{"formula": "brannerite-type MgV2O6", "lab value": "a = 9.296, b = 3.5, c = 6.741 Å (monoclinic brannerite-type, powder XRD, on the paper's own axes)", "xc": "PBE", "remark": "it relaxed far from the starting structure", "unit cell dimension a [Å]": 10.106, "unit-cell edge length b [Å]": 3.474, "c-axis lattice parameter [Å]": 7.092, "β [degrees]": 96.61}
{"formula": "Heusler Co2TiGa", "lab value": "a = 5.85 Å (Heusler)", "xc": "LDA", "unit cell dimension a [Å]": 5.688}
{"formula": "ordered Mg0.75Cd0.25", "sg": "P6_3/mmc", "lab value": "a = 6.31 Å (hP8)", "xc": "revTPSS", "unit cell dimension a [Å]": 6.246, "c-axis lattice parameter [Å]": 5.050}
{"formula": "cubic CsPbCl3", "sg": "Pm-3m", "lab value": "a = 5.605 Å (cubic)", "xc": "LDA", "unit cell dimension a [Å]": 5.522}